Crystal  Symmetry  System  Method  Remark  Result  lab value
ZrAl4C4  P-3m1, trigonal  -  hybrid HSE06, quasi-harmonic to first order  -  mean linear thermal expansion at 300 K by HSE06 6.0 10⁻⁶/K; mean linear thermal expansion from 300 to 1000 K by HSE06 7.7 10⁻⁶/K; mean Grüneisen parameter at 300 K by HSE06 1.39; thermal pressure coefficient at 300 K by HSE06 3.32 MPa/K  -
Sr4HfTi3O12  Cmmm  (001) surface  r2SCAN+rVV10  -  surface energy 1.39 J/m²  -
MnCrO4  Cmcm, orthorhombic  -  r2SCAN+U  -  volume 12.7 Å³ per atom  volume = 12.84 Å³/atom (298 K, diffraction)
ordered AlAs0.5P0.5  P-4m2, tetragonal  -  r2SCAN with independent particles and HSE06's gap, where absorption reaches 1 per μm  by direct transitions alone, 1.78 eV above the indirect gap  photon energy at which absorption reaches 1 per μm 3.67 eV  -
Al6Ge5  R-3c, rhombohedral  -  r2SCANh  -  volume 20.0 Å³ per atom  -
Ti4GeN2  Cmcm, orthorhombic  -  DFT-r2SCAN  -  net moment 0.00 μB per atom  -
In3Te2  R-3m, rhombohedral  -  DFT-r2SCAN  -  spin polarisation of the current, negative for the minority spin 0.00 %; lowest plasma frequency of any direction 3.38 eV; highest plasma frequency of any direction 3.65 eV; resistivity times mean free path 27.5 10⁻¹⁶ Ω m²; resistivity times mean free path, along the best axis 26.8 10⁻¹⁶ Ω m²; resistivity times mean free path, along the worst axis 28.8 10⁻¹⁶ Ω m²  -
Ca2W3O8  Cm, monoclinic  gap: HSE06, wavelength: 1550, height: 310  MPB, on r2SCAN+rVV10 with the gap of HSE06  -  least pitch of two waveguides at 1550 nm 1416 nm  -